{"formula": "MgTiRuIr", "sg": "F-43m, #216", "case": "-2% (111) biaxial strain", "xc": "OFR2", "volume [Å³ per atom]": 14}
{"formula": "Ca3InPd4", "sg": "Im-3m", "xc": "mBEEF", "volume [Å³ per atom]": 20}
{"formula": "K3H2F", "sg": "Immm, #71", "xc": "PBEsol", "volume [Å³ per atom]": 21}
{"formula": "Sc2AgC", "sg": "R-3m, #166", "xc": "PBEsol", "volume [Å³ per atom]": 17}
{"formula": "CoPt3", "sg": "C2/m, #12", "case": "+3.6% (001) biaxial strain", "xc": "MEAM (force field)", "volume [Å³ per atom]": 15, "experiment": "unstrained CoPt3 (Pm-3m): volume = 14.06 Å³/atom (diffraction)"}
{"formula": "CsLi2P", "sg": "R-3m, #166", "xc": "r²SCAN", "volume [Å³ per atom]": 25}
{"formula": "Ag4Br2I3Cl3", "sg": "Cm, #8", "xc": "rVV10", "volume [Å³ per atom]": 29}
{"formula": "CaIn2Ge2", "sg": "C2/m, #12", "xc": "HSE06", "volume [Å³ per atom]": 25}
{"formula": "LiVTe2", "sg": "P6_3/mmc, #194", "case": "+2% (0001) biaxial strain", "xc": "MS2", "volume [Å³ per atom]": 22}
{"formula": "Sc2CuRh3Si4", "sg": "C222, #21", "xc": "PET-OMat-S (machine-learned potential)", "volume [Å³ per atom]": 15}
{"formula": "LaIn2HgSi", "sg": "I4mm, #107", "xc": "PET-OMat-S (machine-learned potential)", "volume [Å³ per atom]": 26}
{"formula": "Ag4TiTe4", "sg": "I-42m, #121", "case": "-1.5% (110) biaxial strain", "xc": "BLYP", "volume [Å³ per atom]": 33}
{"formula": "In2NP", "sg": "R3m, #160", "xc": "PET-OMAD-S (machine-learned potential)", "volume [Å³ per atom]": 20}
{"formula": "La3NOSeS", "sg": "Cm, #8", "xc": "SevenNet-0 (machine-learned potential)", "volume [Å³ per atom]": 24}
{"formula": "NiPd3Zn4As4", "sg": "P-43m, #215", "xc": "PBEsol", "volume [Å³ per atom]": 16}
{"formula": "Ba2TiSnO6", "sg": "Fm-3m", "case": "at 1.5 GPa", "xc": "r²SCAN", "volume [Å³ per atom]": 13}
{"formula": "YPdGa6", "sg": "P4/mmm, #123", "xc": "r²SCAN", "volume [Å³ per atom]": 18}
{"formula": "zirconium monosilicide", "sg": "P2_1/m, #11", "xc": "MS-PBEl", "volume [Å³ per atom]": 18, "experiment": "ZrSi (Cmcm): volume = 17.49 Å³/atom (diffraction)"}
{"formula": "CdHg3Sn4Se4", "sg": "P3m1, #156", "xc": "MACE-MPA-0 (machine-learned potential)", "remark": "doubtful: it relaxed to a cell whose proportions differ from the given one's by over 8%", "volume [Å³ per atom]": 30}
{"formula": "Ba4Zr3O10", "sg": "I4/mmm", "xc": "HISS", "volume [Å³ per atom]": 15}
{"formula": "HgGeTe", "sg": "P3m1", "xc": "LDA", "volume [Å³ per atom]": 25}
{"formula": "MgTe", "sg": "R-3m", "case": "-2% uniaxial strain along [11-20]", "xc": "r²SCAN+D3(BJ)", "volume [Å³ per atom]": 33, "experiment": "unstrained MgTe (P63mc): volume = 33.00 Å³/atom (diffraction)"}
{"formula": "CsNa2P", "sg": "R-3m", "xc": "PET-MAD-S 1.6 (machine-learned potential)", "volume [Å³ per atom]": 32}
{"formula": "CsRbGaInO4", "sg": "P2/m, #10", "xc": "SevenNet-0 (machine-learned potential)", "volume [Å³ per atom]": 16}
{"formula": "Cd7S3SeTe3", "sg": "R3m, #160", "xc": "PET-OMat-S (machine-learned potential)", "volume [Å³ per atom]": 31}
{"formula": "Mg4CuZn", "sg": "I422, #97", "xc": "LDA", "volume [Å³ per atom]": 18}
{"formula": "Pt5Se6Te4", "sg": "P3m1", "case": "+0.75% uniaxial strain along [11-20]", "xc": "HSE06+D3(BJ)", "volume [Å³ per atom]": 21}
{"formula": "Nb3Mn2Pd", "sg": "P4/mmm, #123", "xc": "SevenNet-0 (machine-learned potential)", "volume [Å³ per atom]": 15}
{"formula": "Pd3Cu2Ge", "sg": "Cmmm, #65", "case": "uniaxial strain ∥ [010]: -2%", "xc": "PET-MAD-S 1.6 (machine-learned potential)", "volume [Å³ per atom]": 14}
{"formula": "Nb3P2", "sg": "P4/mbm, #127", "xc": "r²SCAN", "volume [Å³ per atom]": 15}
{"formula": "palladium(II) hexafluoropalladate(IV)", "sg": "R-3c, #167", "xc": "HSE06", "remark": "doubtful: it relaxed to a cell whose proportions differ from the given one's by over 8%", "volume [Å³ per atom]": 15, "experiment": "volume = 12.78 Å³/atom (diffraction)"}
{"formula": "NbRh3Cd2", "sg": "P4/mmm, #123", "xc": "HSE06", "volume [Å³ per atom]": 16}